Relaxed structures from a DFT study of La on In's site in In2O3 (Ia-3); C2-symmetric In site

They can include metastable forms, forms that only their symmetry keeps from distorting, and reference structures, such as a clean host or a free molecule. Many lattices were held, and may come from another functional.

A supercell with the defect (31 In, 1 La and 48 O atoms, charge +2), relaxed in r2SCAN:
80
Lattice="0 0 -10.1756 0 10.1756 0 10.1756 0 0" pbc="T T T"
O 3.756 1.421 -9.343
O 6.514 3.755 -9.208
O 8.742 8.819 -9.197
O 1.38 6.611 -9.142
O 4.091 8.576 -8.962
O 9.082 1.474 -8.887
O 0.96 3.72 -8.856
O 3.723 4.142 -8.762
O 8.815 6.026 -8.759
O 6.07 6.502 -8.829
O 6.358 0.952 -8.733
O 0.852 9.667 -8.187
In 5.1 2.607 -7.987
In 10.028 7.557 -7.875
La 3.074 0.001 -7.63
In 7.917 -0.001 -7.632
In 2.193 5.088 -7.632
In 7.274 5.088 -7.632
In 10.029 2.618 -7.39
In 5.1 7.569 -7.277
O 0.848 0.503 -7.083
O 8.816 4.148 -6.505
O 3.723 6.033 -6.502
O 6.358 9.223 -6.529
O 6.07 3.673 -6.434
O 0.961 6.455 -6.408
O 9.082 8.701 -6.377
O 4.093 1.6 -6.3
O 8.745 1.357 -6.067
O 1.381 3.563 -6.122
O 6.514 6.42 -6.055
O 3.756 8.754 -5.919
In 7.624 2.893 -5.084
In 5.11 5.096 -5.081
In 10.173 5.056 -5.069
In 5.113 0.014 -5.013
In 2.55 7.253 -5.041
In 7.584 7.934 -5.046
In 10.051 10.128 -5.044
In 2.594 2.314 -4.947
O 6.53 1.348 -4.106
O 3.694 3.807 -4.078
O 8.754 6.413 -4.102
O 1.396 8.829 -4.098
O 0.975 1.4 -3.863
O 9.219 3.641 -3.757
O 6.45 4.119 -3.663
O 1.345 6.044 -3.651
O 4.136 6.511 -3.74
O 6.08 8.752 -3.729
O 3.751 1.006 -3.606
O 8.824 9.165 -3.602
In 5.131 2.572 -2.864
In 0 7.616 -2.866
In 2.197 0 -2.544
In 7.291 -0.001 -2.543
In 2.904 5.088 -2.544
In 7.986 5.087 -2.544
In 0 2.558 -2.223
In 5.13 7.604 -2.223
O 8.824 1.01 -1.486
O 3.751 9.169 -1.481
O 6.081 1.422 -1.358
O 1.345 4.131 -1.437
O 6.45 6.056 -1.425
O 4.136 3.665 -1.348
O 9.219 6.535 -1.332
O 0.975 8.774 -1.225
O 1.397 1.345 -0.99
O 8.754 3.762 -0.987
O 3.693 6.369 -1.01
O 6.528 8.827 -0.981
In 2.593 7.862 -0.139
In 5.112 10.161 -0.073
In 10.051 0.046 -0.044
In 7.584 2.241 -0.042
In 2.55 2.922 -0.046
In 5.109 5.079 -0.007
In 10.172 5.119 -0.02
In 7.624 7.282 -0.004

A supercell with the defect (63 In, 1 La and 96 O atoms, charge +2), relaxed in r2SCAN:
160
Lattice="-10.1756 -10.1756 0 -10.1756 0 -10.1756 0 -10.1756 -10.1756" pbc="T T T"
O -11.616 -11.534 -19.375
O -14.306 -13.839 -19.006
O -16.611 -16.238 -18.932
O -9.315 -10.681 -18.359
In -13.073 -15.264 -17.806
In -12.456 -10.176 -17.808
In -10.329 -7.572 -17.557
In -15.306 -12.724 -17.475
O -9.314 -9.67 -17.256
O -16.629 -14.319 -16.684
O -13.985 -11.15 -16.693
O -14.274 -16.68 -16.608
O -11.284 -11.64 -16.568
O -16.237 -18.756 -16.486
O -18.971 -16.796 -16.29
O -13.86 -13.921 -16.251
O -11.617 -8.819 -16.241
In -12.706 -17.461 -15.267
In -10.177 -15.271 -15.254
In -15.247 -15.245 -15.266
In -17.822 -13.072 -15.255
In -10.183 -5.112 -15.255
In -12.792 -12.406 -15.234
In -10.305 -10.225 -15.235
In -5.026 -10.166 -15.187
In -7.571 -7.87 -15.129
O -8.775 -11.506 -14.353
O -13.813 -18.997 -14.264
O -11.613 -13.928 -14.292
O -13.852 -8.839 -14.312
O -16.657 -16.547 -14.249
O -9.204 -8.772 -14.063
O -11.143 -16.692 -13.924
O -16.233 -13.823 -13.933
O -14.311 -11.584 -13.927
O -11.14 -6.534 -13.93
O -13.911 -16.229 -13.843
O -19.01 -14.313 -13.839
O -8.833 -14.288 -13.828
O -11.549 -11.18 -13.802
O -6.418 -9.181 -13.802
In -10.184 -12.736 -13.063
In -15.223 -17.784 -13.032
In -17.46 -15.264 -12.72
In -12.37 -15.264 -12.72
In -13.064 -10.156 -12.737
In -7.978 -10.202 -12.75
In -2.889 -10.197 -12.703
In -12.377 -5.089 -12.72
In -10.184 -17.793 -12.376
In -15.222 -12.745 -12.409
In -5.09 -12.724 -12.368
In -10.174 -7.632 -12.399
O -11.549 -19.349 -11.639
O -8.833 -16.24 -11.612
O -13.911 -14.299 -11.597
O -16.593 -11.172 -11.639
O -6.441 -11.156 -11.619
O -11.503 -9.198 -11.626
O -8.835 -6.04 -11.601
O -11.143 -13.837 -11.516
O -9.203 -11.601 -11.547
O -4.136 -8.768 -11.514
O -14.255 -8.734 -11.542
O -6.057 -6.53 -11.507
O -11.141 -3.643 -11.511
O -19.379 -11.581 -11.377
O -16.657 -13.983 -11.192
O -13.812 -11.531 -11.177
O -8.752 -8.819 -11.223
O -11.591 -6.421 -11.162
O -11.613 -16.601 -11.148
O -6.521 -13.922 -11.144
O -3.676 -11.514 -11.128
In -17.746 -12.483 -10.311
In -15.201 -10.187 -10.254
In -7.618 -17.439 -10.213
In -10.177 -15.258 -10.186
In -12.706 -13.068 -10.173
In -7.645 -12.384 -10.181
In -10.177 -10.18 -10.196
In -5.129 -10.177 -10.171
In -0.13 -10.127 -10.205
In -12.698 -7.966 -10.185
In -2.617 -7.947 -10.206
In -7.646 -7.281 -10.185
In -10.183 -5.065 -10.185
In -5.072 -5.108 -10.174
In -12.748 -2.89 -10.183
O -16.55 -8.765 -9.341
O -8.752 -13.929 -9.199
O -11.604 -11.519 -9.202
O -6.566 -8.826 -9.203
O -13.818 -6.42 -9.224
O -3.684 -6.432 -9.19
O -8.795 -3.556 -9.149
O -16.236 -11.773 -8.955
O -9.212 -16.704 -8.85
O -1.109 -8.713 -8.872
O -14.274 -13.848 -8.832
O -6.092 -11.603 -8.836
O -8.853 -11.15 -8.764
O -11.133 -8.738 -8.847
O -9.212 -6.445 -8.837
O -6.454 -6.034 -8.756
O -11.546 -4.138 -8.764
O -11.515 -14.305 -8.745
O -13.927 -9.222 -8.741
O -3.81 -9.203 -8.747
In -10.176 -12.734 -7.971
In -15.214 -7.575 -7.999
In -5.13 -7.629 -7.965
In -10.328 -2.605 -7.884
In -7.981 -15.291 -7.641
La -17.265 -10.177 -7.632
In -12.358 -10.176 -7.632
In -7.321 -10.176 -7.632
In -7.981 -5.062 -7.624
In -2.897 -5.089 -7.635
In -10.176 -7.619 -7.294
In -5.038 -2.603 -7.266
O -13.927 -11.13 -6.524
O -8.854 -9.203 -6.5
O -11.515 -6.048 -6.519
O -1.37 -6.039 -6.5
O -6.436 -4.115 -6.508
O -9.212 -13.907 -6.427
O -11.132 -11.615 -6.417
O -6.093 -8.75 -6.429
O -4.13 -6.514 -6.435
O -9.212 -3.649 -6.414
O -6.566 -11.528 -6.061
O -11.604 -8.834 -6.062
O -8.751 -6.424 -6.066
O -3.642 -3.757 -6.04
O -6.374 -1.413 -5.924
In -12.698 -12.387 -5.08
In -10.177 -10.173 -5.068
In -5.129 -10.176 -5.093
In -7.645 -7.969 -5.084
In -2.572 -7.287 -5.082
In -5.089 -5.099 -5.079
In -7.618 -2.914 -5.052
O -6.52 -6.432 -4.121
O -1.416 -3.756 -4.102
O -8.752 -11.533 -4.041
O -9.204 -8.752 -3.718
O -3.74 -6.062 -3.659
O -6.049 -3.678 -3.729
O -4.079 -1.443 -3.723
O -11.503 -11.155 -3.639
O -6.441 -9.197 -3.645
In -10.174 -12.721 -2.865
In -5.09 -7.629 -2.897
In -7.978 -10.151 -2.515
In -7.283 -5.089 -2.544
O -6.048 -6.5 -1.359
O -3.74 -4.115 -1.43
O -8.776 -8.847 -0.911
In -5.089 -5.079 -0.01

A supercell with the defect (31 In, 1 La and 48 O atoms, charge +2), relaxed in HSE06:
80
Lattice="0 0 -10.1514 0 10.1514 0 10.1514 0 0" pbc="T T T"
O 3.742 1.417 -9.32
O 6.491 3.744 -9.185
O 8.719 8.797 -9.174
O 1.37 6.597 -9.121
O 9.055 1.47 -8.866
O 4.069 8.558 -8.94
O 0.953 3.712 -8.834
O 6.05 6.485 -8.809
O 6.338 0.95 -8.713
O 3.707 4.13 -8.743
O 8.787 6.014 -8.738
O 0.845 9.656 -8.158
In 5.082 2.599 -7.971
In 9.998 7.537 -7.858
In 2.18 5.074 -7.615
In 7.248 5.074 -7.614
In 7.893 10.15 -7.614
La 3.06 10.15 -7.614
In 9.999 2.611 -7.371
In 5.082 7.549 -7.258
O 0.844 0.49 -7.073
O 8.787 4.135 -6.491
O 3.708 6.018 -6.486
O 6.338 9.197 -6.515
O 6.05 3.663 -6.42
O 0.954 6.436 -6.395
O 9.055 8.678 -6.363
O 4.07 1.59 -6.289
O 8.72 1.351 -6.056
O 1.37 3.55 -6.108
O 6.491 6.404 -6.043
O 3.741 8.732 -5.91
In 7.601 2.884 -5.073
In 10.141 5.044 -5.058
In 5.093 5.083 -5.069
In 5.096 0.01 -5.002
In 2.539 7.233 -5.03
In 7.562 7.914 -5.036
In 10.02 10.101 -5.031
In 2.587 2.31 -4.935
O 6.507 1.342 -4.096
O 3.682 3.796 -4.065
O 8.728 6.396 -4.089
O 1.386 8.806 -4.083
O 0.974 1.394 -3.861
O 9.192 3.632 -3.749
O 6.431 4.105 -3.656
O 4.12 6.493 -3.732
O 6.065 8.73 -3.722
O 3.738 1.004 -3.599
O 1.337 6.03 -3.645
O 8.798 9.141 -3.595
In 5.114 2.563 -2.858
In 10.146 7.597 -2.86
In 2.891 5.074 -2.539
In 7.962 5.074 -2.539
In 2.188 10.15 -2.539
In 7.268 10.15 -2.539
In 10.146 2.551 -2.219
In 5.114 7.585 -2.22
O 8.799 1.007 -1.483
O 3.738 9.145 -1.478
O 6.066 1.418 -1.356
O 1.337 4.118 -1.433
O 6.431 6.043 -1.421
O 4.12 3.655 -1.346
O 9.192 6.517 -1.329
O 0.973 8.754 -1.217
O 1.387 1.342 -0.994
O 8.728 3.752 -0.989
O 3.682 6.352 -1.013
O 6.507 8.806 -0.981
In 2.587 7.838 -0.142
In 5.096 10.138 -0.075
In 10.02 0.047 -0.047
In 7.562 2.235 -0.041
In 2.539 2.915 -0.048
In 5.093 5.065 -0.009
In 10.14 5.104 -0.02
In 7.6 7.264 -0.005

A supercell with the defect (31 In, 1 La and 48 O atoms, charge +2), relaxed in PBEsol:
80
Lattice="0 0 -10.1698 0 10.1698 0 10.1698 0 0" pbc="T T T"
O 3.744 1.416 -9.332
O 6.504 3.751 -9.201
O 8.736 8.812 -9.192
O 1.374 6.603 -9.137
O 4.083 8.573 -8.957
O 9.071 1.467 -8.88
O 0.957 3.716 -8.851
O 3.715 4.137 -8.759
O 8.805 6.024 -8.756
O 6.062 6.496 -8.826
O 6.349 0.952 -8.73
O 0.85 9.666 -8.178
In 5.09 2.602 -7.984
In 10.02 7.554 -7.874
La 3.067 -0.001 -7.627
In 2.184 5.084 -7.628
In 7.263 5.083 -7.628
In 7.909 10.168 -7.628
In 10.02 2.612 -7.384
In 5.09 7.565 -7.273
O 0.848 0.498 -7.083
O 8.805 4.142 -6.501
O 3.716 6.031 -6.497
O 6.349 9.215 -6.525
O 6.062 3.67 -6.431
O 0.957 6.45 -6.406
O 9.07 8.7 -6.378
O 4.085 1.595 -6.299
O 8.738 1.355 -6.065
O 1.374 3.563 -6.12
O 6.504 6.416 -6.055
O 3.744 8.751 -5.924
In 7.615 2.891 -5.082
In 5.102 5.093 -5.079
In 10.162 5.052 -5.068
In 5.102 0.014 -5.016
In 2.544 7.247 -5.041
In 7.574 7.931 -5.045
In 10.044 10.122 -5.043
In 2.589 2.309 -4.948
O 6.519 1.346 -4.103
O 3.69 3.802 -4.074
O 8.746 6.409 -4.101
O 1.389 8.823 -4.095
O 0.971 1.397 -3.859
O 9.206 3.64 -3.755
O 6.441 4.115 -3.664
O 1.338 6.04 -3.652
O 4.127 6.504 -3.739
O 6.07 8.749 -3.729
O 3.743 1.003 -3.609
O 8.812 9.158 -3.604
In 5.122 2.568 -2.865
In 10.164 7.61 -2.868
In 2.897 5.083 -2.544
In 7.979 5.083 -2.544
In 2.188 10.168 -2.543
In 7.279 10.168 -2.543
In 10.164 2.556 -2.22
In 5.121 7.599 -2.221
O 8.813 1.008 -1.482
O 3.743 9.164 -1.478
O 6.071 1.417 -1.358
O 1.339 4.126 -1.435
O 6.442 6.051 -1.424
O 4.126 3.663 -1.348
O 9.206 6.528 -1.333
O 0.97 8.768 -1.228
O 1.39 1.343 -0.991
O 8.746 3.758 -0.987
O 3.69 6.366 -1.013
O 6.518 8.82 -0.983
In 2.588 7.857 -0.138
In 5.102 10.153 -0.07
In 10.043 0.044 -0.044
In 7.574 2.236 -0.042
In 2.544 2.92 -0.046
In 5.102 5.074 -0.008
In 10.162 5.115 -0.02
In 7.614 7.275 -0.005
